DFT results

formula, space group, system, measured, method, result
GaAs, Pa-3, on the lattice of InAs, "unstrained GaAs (F-43m): shear modulus 46.6 GPa, Young's modulus 116 GPa; unstrained GaAs (sphalerite, F-43m): Poisson's ratio 0.29", PET-OMat-S (machine-learned potential), Voigt–Reuss–Hill shear modulus 23.94 GPa; isotropic Young's modulus in the Voigt–Reuss–Hill (VRH) scheme 48.45 GPa; elastic stiffness coefficient c11 51.14 GPa; elastic stiffness coefficient c12 -0.77 GPa; elastic stiffness coefficient c44 22.69 GPa; VRH Poisson's ratio 0.012
BiGaS3, P21/m, -, -, PET-OMat-S (machine-learned potential), Voigt–Reuss–Hill shear modulus 8.92 GPa; isotropic Young's modulus in the Voigt–Reuss–Hill (VRH) scheme 23.05 GPa; VRH Poisson's ratio 0.292; longitudinal sound velocity v_l (polycrystalline) 2.586 km/s; transverse sound velocity v_t of the polycrystalline aggregate 1.402 km/s; θ_D^el 154.4 K
Sn3SSe2, No. 71, -, -, PET-OMat-S (machine-learned potential), Voigt–Reuss–Hill shear modulus 22.66 GPa; isotropic Young's modulus in the Voigt–Reuss–Hill (VRH) scheme 59.06 GPa; VRH Poisson's ratio 0.303; longitudinal sound velocity v_l (polycrystalline) 3.774 km/s; transverse sound velocity v_t of the polycrystalline aggregate 2.006 km/s; θ_D^el 222.9 K
HgZnSeTe, No. 156, -, -, Stillinger-Weber (force field), Voigt–Reuss–Hill shear modulus 20.72 GPa; isotropic Young's modulus in the Voigt–Reuss–Hill (VRH) scheme 55.04 GPa; elastic stiffness coefficient c11 78.54 GPa; elastic stiffness coefficient c12 39.66 GPa; elastic stiffness coefficient c13 38.27 GPa; elastic stiffness coefficient c33 91.98 GPa
cubic WO3, -, -, -, WC, Voigt–Reuss–Hill shear modulus 131.3 GPa; isotropic Young's modulus in the Voigt–Reuss–Hill (VRH) scheme 334.1 GPa; elastic stiffness coefficient c11 642.1 GPa; elastic stiffness coefficient c12 46.05 GPa; elastic stiffness coefficient c44 70.23 GPa
Al2PAs, No. 160, -, -, GFN1-xTB (tight binding), Voigt–Reuss–Hill shear modulus 33.56 GPa; isotropic Young's modulus in the Voigt–Reuss–Hill (VRH) scheme 86.57 GPa; elastic stiffness coefficient c11 122.2 GPa; elastic stiffness coefficient c12 47.35 GPa; elastic stiffness coefficient c13 37.91 GPa; elastic stiffness coefficient c33 127.4 GPa
rock-salt SnTe, Fm-3m, -, "shear modulus 20.8 GPa (isotropic average of measured elastic constants), Young's modulus 51.2 GPa (ultrasonic pulse echo), C11 112.5 GPa (298 K), C12 7.5 GPa (298 K), C44 11.72 GPa (298 K), Poisson's ratio 0.267 (isotropic average of measured elastic constants)", r2SCAN, Voigt–Reuss–Hill shear modulus 26.93 GPa; isotropic Young's modulus in the Voigt–Reuss–Hill (VRH) scheme 67.08 GPa; elastic stiffness coefficient c11 123.3 GPa; elastic stiffness coefficient c12 4.23 GPa; elastic stiffness coefficient c44 14.80 GPa; VRH Poisson's ratio 0.245
La2PN, P4/mmm, -, -, MACE-MPA-0 (machine-learned potential), Voigt–Reuss–Hill shear modulus 52.15 GPa; isotropic Young's modulus in the Voigt–Reuss–Hill (VRH) scheme 130.0 GPa; elastic stiffness coefficient c11 158.5 GPa; elastic stiffness coefficient c12 68.01 GPa; elastic stiffness coefficient c13 38.09 GPa; elastic stiffness coefficient c33 165.7 GPa
KBiSn2O6, Amm2, -, -, SevenNet-l3i5 (machine-learned potential), Voigt–Reuss–Hill shear modulus 66.81 GPa; isotropic Young's modulus in the Voigt–Reuss–Hill (VRH) scheme 167.8 GPa; VRH Poisson's ratio 0.255; longitudinal sound velocity v_l (polycrystalline) 5.458 km/s; transverse sound velocity v_t of the polycrystalline aggregate 3.128 km/s; θ_D^el 427.8 K
LuSiGeNbO8, No. 119, -, -, MACE-MPA-0 (machine-learned potential), Voigt–Reuss–Hill shear modulus 80.91 GPa; isotropic Young's modulus in the Voigt–Reuss–Hill (VRH) scheme 214.1 GPa; elastic stiffness coefficient c11 358.1 GPa; elastic stiffness coefficient c12 75.58 GPa; elastic stiffness coefficient c13 139.3 GPa; elastic stiffness coefficient c33 405.3 GPa
B1 InN, -, constrained to the ScN lattice, -, MACE-MPA-0 (machine-learned potential), Voigt–Reuss–Hill shear modulus 139.1 GPa; isotropic Young's modulus in the Voigt–Reuss–Hill (VRH) scheme 364.6 GPa; elastic stiffness coefficient c11 524.6 GPa; elastic stiffness coefficient c12 218.9 GPa; elastic stiffness coefficient c44 130.6 GPa; VRH Poisson's ratio 0.311
Ag4FCl3, P4/mmm, -, -, SevenNet-0 (machine-learned potential), Voigt–Reuss–Hill shear modulus 4.13 GPa; isotropic Young's modulus in the Voigt–Reuss–Hill (VRH) scheme 11.91 GPa; elastic stiffness coefficient c11 56.56 GPa; elastic stiffness coefficient c12 44.02 GPa; elastic stiffness coefficient c13 29.87 GPa; elastic stiffness coefficient c33 29.31 GPa
TaMoC2, P-6m2, -, -, PET-OMat-S (machine-learned potential), Voigt–Reuss–Hill shear modulus 80.76 GPa; isotropic Young's modulus in the Voigt–Reuss–Hill (VRH) scheme 217.9 GPa; elastic stiffness coefficient c11 330.1 GPa; elastic stiffness coefficient c12 260.0 GPa; elastic stiffness coefficient c13 105.9 GPa; elastic stiffness coefficient c33 569.0 GPa
YSc4InN6, No. 8, -, -, PET-OMat-S (machine-learned potential), Voigt–Reuss–Hill shear modulus 118.7 GPa; isotropic Young's modulus in the Voigt–Reuss–Hill (VRH) scheme 291.7 GPa; VRH Poisson's ratio 0.228; longitudinal sound velocity v_l (polycrystalline) 8.014 km/s; transverse sound velocity v_t of the polycrystalline aggregate 4.756 km/s; θ_D^el 678.8 K
CaAl2HfO6, P4/mmm, -, -, MACE-MPA-0 (machine-learned potential), Voigt–Reuss–Hill shear modulus 117.2 GPa; isotropic Young's modulus in the Voigt–Reuss–Hill (VRH) scheme 291.6 GPa; elastic stiffness coefficient c11 326.9 GPa; elastic stiffness coefficient c12 127.8 GPa; elastic stiffness coefficient c13 109.6 GPa; elastic stiffness coefficient c33 362.7 GPa
3C-SiC, F-43m, -, "shear modulus 186 GPa (β), Young's modulus 400 GPa (β, ceramic), C11 390 GPa (cubic), C12 132 GPa (give or take 10), C44 256 GPa (cubic)", optB86b-vdW, Voigt–Reuss–Hill shear modulus 185.4 GPa; isotropic Young's modulus in the Voigt–Reuss–Hill (VRH) scheme 431.9 GPa; elastic stiffness coefficient c11 383.7 GPa; elastic stiffness coefficient c12 130.3 GPa; elastic stiffness coefficient c44 239.3 GPa
La2ScNbO7, No. 40, -, -, MACE-MPA-0 (machine-learned potential), Voigt–Reuss–Hill shear modulus 54.51 GPa; isotropic Young's modulus in the Voigt–Reuss–Hill (VRH) scheme 140.8 GPa; VRH Poisson's ratio 0.291; longitudinal sound velocity v_l (polycrystalline) 5.750 km/s; transverse sound velocity v_t of the polycrystalline aggregate 3.121 km/s; θ_D^el 427.8 K
HfTeF2, No. 123, -, -, TPSS, Voigt–Reuss–Hill shear modulus 39.82 GPa; isotropic Young's modulus in the Voigt–Reuss–Hill (VRH) scheme 103.1 GPa; elastic stiffness coefficient c11 218.5 GPa; elastic stiffness coefficient c12 9.91 GPa; elastic stiffness coefficient c13 10.72 GPa
SnSi5C6, No. 8, -, -, SevenNet-l3i5 (machine-learned potential), Voigt–Reuss–Hill shear modulus 116.2 GPa; isotropic Young's modulus in the Voigt–Reuss–Hill (VRH) scheme 292.0 GPa; VRH Poisson's ratio 0.257; Vickers hardness H_V from an empirical formula 17.54 GPa; longitudinal sound velocity v_l (polycrystalline) 9.364 km/s; transverse sound velocity v_t of the polycrystalline aggregate 5.359 km/s
Zn6SeTe5, No. 156, -, -, Stillinger-Weber (force field), Voigt–Reuss–Hill shear modulus 23.35 GPa; isotropic Young's modulus in the Voigt–Reuss–Hill (VRH) scheme 61.88 GPa; elastic stiffness coefficient c11 91.88 GPa; elastic stiffness coefficient c12 44.40 GPa; elastic stiffness coefficient c13 40.58 GPa; elastic stiffness coefficient c33 94.97 GPa
TiNbN2, C2/m, -, -, PET-OMAD-S (machine-learned potential), Voigt–Reuss–Hill shear modulus 123.6 GPa; isotropic Young's modulus in the Voigt–Reuss–Hill (VRH) scheme 322.8 GPa
ScIn3N4, No. 221, -, -, PET-OMat-S (machine-learned potential), Voigt–Reuss–Hill shear modulus 98.83 GPa; isotropic Young's modulus in the Voigt–Reuss–Hill (VRH) scheme 246.9 GPa; elastic stiffness coefficient c11 260.6 GPa; elastic stiffness coefficient c12 115.8 GPa; elastic stiffness coefficient c44 121.7 GPa
LaAs, No. 194, wurtzite-type initial configuration, -, PBE, Voigt–Reuss–Hill shear modulus 11.97 GPa; isotropic Young's modulus in the Voigt–Reuss–Hill (VRH) scheme 33.26 GPa; relative energy (rocksalt phase = 0) 228.6 meV/atom
Hg2SSe, P3m1, -, -, PBE, Voigt–Reuss–Hill shear modulus 14.13 GPa; isotropic Young's modulus in the Voigt–Reuss–Hill (VRH) scheme 38.46 GPa; elastic stiffness coefficient c11 65.76 GPa; elastic stiffness coefficient c12 39.32 GPa; elastic stiffness coefficient c13 31.43 GPa; elastic stiffness coefficient c33 77.76 GPa
MgZnSn2O6, No. 8, -, -, MACE-MPA-0 (machine-learned potential), Voigt–Reuss–Hill shear modulus 29.06 GPa; isotropic Young's modulus in the Voigt–Reuss–Hill (VRH) scheme 70.98 GPa; VRH Poisson's ratio 0.221; longitudinal sound velocity v_l (polycrystalline) 3.850 km/s; transverse sound velocity v_t of the polycrystalline aggregate 2.303 km/s; θ_D^el 324.2 K
rocksalt CdS, No. 225, -, "CdS (hexagonal, P63mc): shear modulus 15 GPa (293 K, polycrystal average from single-crystal data), Young's modulus 42 GPa (293 K, polycrystal average from single-crystal data), Poisson's ratio 0.38 (293 K, polycrystal average from single-crystal data)", PBEsol, Voigt–Reuss–Hill shear modulus 38.00 GPa; isotropic Young's modulus in the Voigt–Reuss–Hill (VRH) scheme 99.14 GPa; elastic stiffness coefficient c11 144.9 GPa; elastic stiffness coefficient c12 54.23 GPa; elastic stiffness coefficient c44 33.76 GPa; VRH Poisson's ratio 0.304
ScPtSb, No. 216, constrained to the ScNiSb lattice, -, MACE-MPA-0 (machine-learned potential), Voigt–Reuss–Hill shear modulus 63.81 GPa; isotropic Young's modulus in the Voigt–Reuss–Hill (VRH) scheme 175.3 GPa; elastic stiffness coefficient c11 308.0 GPa; elastic stiffness coefficient c12 192.3 GPa; elastic stiffness coefficient c44 68.14 GPa; VRH Poisson's ratio 0.373
GaAl2Sb3, No. 156, -, -, PET-MAD-S 1.6 (machine-learned potential), Voigt–Reuss–Hill shear modulus 26.64 GPa; isotropic Young's modulus in the Voigt–Reuss–Hill (VRH) scheme 67.94 GPa; elastic stiffness coefficient c11 91.57 GPa; elastic stiffness coefficient c12 32.62 GPa; elastic stiffness coefficient c13 26.90 GPa; elastic stiffness coefficient c33 97.53 GPa
InF3, No. 221, constrained to the ScF3 lattice, -, BLYP, Voigt–Reuss–Hill shear modulus 32.16 GPa; isotropic Young's modulus in the Voigt–Reuss–Hill (VRH) scheme 89.39 GPa; elastic stiffness coefficient c11 329.5 GPa; elastic stiffness coefficient c12 38.19 GPa; elastic stiffness coefficient c44 2.70 GPa
BaCaNb2O6, No. 123, -, -, MACE-MPA-0 (machine-learned potential), Voigt–Reuss–Hill shear modulus 63.42 GPa; isotropic Young's modulus in the Voigt–Reuss–Hill (VRH) scheme 169.2 GPa; elastic stiffness coefficient c11 321.2 GPa; elastic stiffness coefficient c12 102.3 GPa; elastic stiffness coefficient c13 90.36 GPa; elastic stiffness coefficient c33 321.5 GPa
perovskite RbMnF3, -, -, "shear modulus 34.1 GPa, Poisson's ratio 0.283 (perovskite (cubic), 295 K, Hill average from single-crystal constants, ultrasonic pulse), longitudinal speed of sound 5.109 km/s (perovskite (cubic), 295 K, Hill average from single-crystal constants, ultrasonic pulse), transverse speed of sound 2.811 km/s (cubic perovskite, 295 K, Hill average of single-crystal elastic constants, ultrasonic pulse)", PBEsol, Voigt–Reuss–Hill shear modulus 30.65 GPa; isotropic Young's modulus in the Voigt–Reuss–Hill (VRH) scheme 80.14 GPa; largest local spin magnetic moment μ_spin 4.102 μB; VRH Poisson's ratio 0.307; longitudinal sound velocity v_l (polycrystalline) 5.002 km/s; transverse sound velocity v_t of the polycrystalline aggregate 2.638 km/s
InGa2AlSb4, No. 160, -, -, PBEsol, Voigt–Reuss–Hill shear modulus 26.43 GPa; isotropic Young's modulus in the Voigt–Reuss–Hill (VRH) scheme 67.25 GPa; elastic stiffness coefficient c11 87.46 GPa; elastic stiffness coefficient c12 31.50 GPa; elastic stiffness coefficient c13 27.08 GPa; elastic stiffness coefficient c33 96.42 GPa